DFT results

GaAl3P3Sb in Amm2 by r²SCAN => atomic volume 22 A^3/atom
tetragonal Ga2Se2Te in I4_1md, +1.5% biaxial strain in the (100) plane by PBEsol => static εr 10
hexagonal Ca2NI in P6_3/mmc by r²SCAN+D3(BJ)-ATM => lowest ω_opt(Γ) (< 0 if imaginary) 54.27 cm⁻¹, average ε∞ 5.194, orientationally averaged refractive index in the long-wavelength limit 2.279, Δn (ne − no) 0.011
trigonal Hg2SeTe in P3m1 by BEEF-vdW => atomic volume 35 A^3/atom
tetragonal MoMnAl in I4mm by WC => DOS near EF (about ±0.2 eV) 0.468 states/eV per atom, average Fermi velocity 3.415 10⁵ m/s
tetragonal TiPtHg in P4/nmm, +3.6% shear strain between [100] and [001] by HSE06 => lowest ω_opt(Γ) (< 0 if imaginary) 39.01 cm⁻¹
rhombohedral Cs3TlF4 in R3m, -2% biaxial strain in the (0001) plane by optB88-vdW => E_strain 2.263 meV per atom, avg. in-plane stress (+ = tension) -0.721 GPa
orthorhombic Pr2Co3CuB4 in C222 by SCAN+rVV10 => DOS near EF (about ±0.4 eV) 0.608 states/eV per atom, spin polarization near the Fermi level 42.72 %, highest spin magnetic moment among all atomic sites 1.960 μB
cubic KRbTe in F-43m by PET-OMAD-S (machine-learned potential) => B0 12 GPa
Sr2ZrPdO6 in Fm-3m by MACE-MPA-0+D3(BJ) (machine-learned potential) => ΔHf -2.5 eV/atom
orthorhombic Ca2CuO3 in Immm, +0.5% uniaxial strain along [001] by PET-MAD-S 1.6 (machine-learned potential) => atomic volume 12 A^3/atom; vs lab value: unstrained Ca2CuO3 (Immm): volume = 12.56 Å³/atom (diffraction)
A15 Mo3Sn in Pm-3n, -1.6% biaxial strain in the (110) plane by HISS => DOS near EF (about ±0.2 eV) 0.454 states/eV per atom, E_strain 11.91 meV per atom, avg. in-plane stress (+ = tension) -7.492 GPa
Zr2NbTaN4 in Pmm2 by PBEsol => atomic volume 11 A^3/atom
YOs2P2 in I4/mmm by r²SCAN => theoretical density 11.16 g/cm3, ⟨dNN⟩ 2.506 angstrom, lattice parameter a 4.078 angstrom, unit cell dimension c 9.504 angstrom, mean bond length between the Os site and its 4 nearest neighbours 2.351 angstrom
orthorhombic InGa2AlAs4 in Pmm2, -0.8% biaxial strain in the (001) plane by r²SCAN => lowest ω_opt(Γ) (< 0 if imaginary) 56.16 cm⁻¹
orthorhombic KRb3Br3ClF4 in Amm2 by HSE06 (remark: doubtful: it includes the strain energy of another functional's geometry) => mixing enthalpy with respect to Amm2 KRb3Cl4F4 and Amm2 KRb3Br4F4 -1.874 meV per atom
orthorhombic PtSbTe in Pmn2_1 by PBEsol => DOS near EF (about ±0.2 eV) 0.519 states/eV per atom, arithmetic mean of the Voigt and Reuss shear moduli 28.84 GPa, Hill-averaged Young's modulus 79.27 GPa, Voigt-Reuss-Hill Poisson ratio ν_VRH 0.374, polycrystalline longitudinal elastic wave velocity vl 3.780 km s⁻¹, vt (polycrystal) 1.695 km s⁻¹
hexagonal LiO in P-62m, +3% uniaxial strain along [1-100] by PBEsol => calculated Eg^dir 2.820 eV; vs lab value: unstrained LiO (P63/mmc): optical gap = 3.0 eV (powder, 295 K, UV/Vis diffuse reflectance)
orthorhombic In4NAs3 in Pmm2 by LDA => atomic volume 24 A^3/atom
orthorhombic TaW2MoAs4 in Amm2 by HSE12s => DOS near EF (about ±0.2 eV) 0.284 states/eV per atom
trigonal Ru2CuAl3 in P3m1 by PET-MAD-S 1.6 (machine-learned potential) => atomic volume 14 A^3/atom
rhombohedral Hf2Co3Al in R-3m by r²SCAN => theoretical density 11.19 g/cm3, ⟨dNN⟩ 2.529 angstrom, lattice parameter a 5.011 angstrom, unit cell dimension c 11.48 angstrom, mean bond length between the Hf site and its 16 nearest neighbours 2.908 angstrom
Cr3SnGe2 in P6/mmm by rSCAN => calculated energy band gap 0.0 eV
orthorhombic WAu in Cmme, on the lattice of NbAu by r²SCAN => DOS near EF (about ±0.2 eV) 0.673 states/eV per atom, average Fermi velocity 5.344 10⁵ m/s
trigonal Ta2CB in P-3m1, on the lattice of Ta2CN by r²SCAN => calculated energy band gap 0.0 eV
tetragonal Cs2SeI4 in I4/mmm, +1.5% biaxial strain in the (001) plane by PBEsol => atomic volume 50 A^3/atom
rhombohedral Hg4SSe2Te in R3m by PET-OMat-S (machine-learned potential) => arithmetic mean of the Voigt and Reuss shear moduli 13.74 GPa, Hill-averaged Young's modulus 36.92 GPa, c11 60.96 GPa, c12 27.66 GPa, c13 27.30 GPa, c33 67.95 GPa
La2ZnPtO6 in R-3 by HSE06 => calculated Eg^dir 3.526 eV
tetragonal MgCdS2 in P-4m2, -3.6% biaxial strain in the (001) plane by PBEsol => atomic volume 23 A^3/atom
orthorhombic Pt4AgTi4Cu in Pmm2 by HSE06 => atomic volume 15 A^3/atom
Sr2ScNbO6 in C2/m by PBEsol (remark: without LO-TO splitting) => ω_max(Γ) 806 cm⁻¹
trigonal Mg3Mn2HgTe6 in P3m1 by mTASK (remark: not the ground state) => magnetization M 0.8 μB/atom